Formula  Symmetry  Method  B0 [GPa]  measured
wolframite-type MgO4W  P2/c  HSE06  146  bulk modulus = 144 GPa (single crystal, high-pressure single-crystal diffraction of Macavei and Schulz)
Mn5O12Si3  Ia-3d  r²SCAN+rVV10  166  bulk modulus = 151.6 GPa (garnet (blythite), isothermal, high-pressure X-ray diffraction)